crystal	space group	system	experiment	method	remark	result
orthorhombic CsCdI2Br	Pmmm, No. 47	uniaxial ε_[010] = +2.4%, ε⊥ = 0	-	HSE06@PBE	-	calculated smallest direct gap 2.260 eV
trigonal GeBi3SbTe7	P3m1, No. 156	-	-	rVV10	-	elastic constant C13 25.12 GPa; elastic constant C33 47.02 GPa; elastic constant C44 28.75 GPa
CsCl-type MnPd	-	-2% uniaxial deformation along [001]	-	DFT-PBEsol	-	net magnetic moment 0.00 μB per atom
monoclinic vanadyl phosphate (VPO5)	C2/m, No. 12	-	-	DFT-PBEsol	doubtful	mean electron effective mass 4.09 electron masses
rhombohedral barium bismuthate	-	-	a = 6.179, c = 15.039 Å (diffraction); BaBiO3 (orthorhombic): density = 7.88 g/cm³	DFT-PBEsol	-	density 7.948 g/cm³; mean distance to the nearest neighbour 2.267 Å; lattice constant a 6.191 Å; lattice constant c 14.89 Å; shortest distance from Bi to another atom 2.144 Å
orthorhombic GaAl2BN4	Aem2, No. 39	-	-	PBE+D3(BJ)	doubtful: it includes the strain energy of another functional's geometry	formation energy -0.98 eV per atom
In6Se5S	-	nanosheet, isotropic in-plane strain of -1%	-	MS2	doubtful	hole mass (harmonic mean over directions) 3.618 m_e
Heusler Rh2CuSn	-	biaxial ε∥ = +2.4%, (001) plane	-	DFT-PBEsol	without LO-TO splitting	highest zone-center phonon frequency 205 cm⁻¹
trigonal ScSnGeSbSe5	P3m1, No. 156	biaxial ε∥ = -2%, (0001) plane	-	optB88-vdW	-	calculated smallest direct gap 0.792 eV
cubic MgPd	Pm-3m, No. 221	lattice fixed to that of MgAu	-	DFT-PBE	-	Drude plasma energy (mean over directions) 7.387 eV; resistivity times mean free path, ρλ (mean over directions) 8.567 10⁻¹⁶ Ω m²
trigonal AlBNAs	P3m1, No. 156	-	-	DFT (LDA)	-	density of states within about 0.2 eV of the Fermi level 0.131 states/eV per atom
orthorhombic Cs2Au2Br5Cl	Fmm2, No. 42	biaxial ε∥ = +3%, (001) plane	-	DFT-PBE	-	longest distance from Cs to its first shell of neighbours 4.183 Å; strain normal to the (001) plane -1.529 %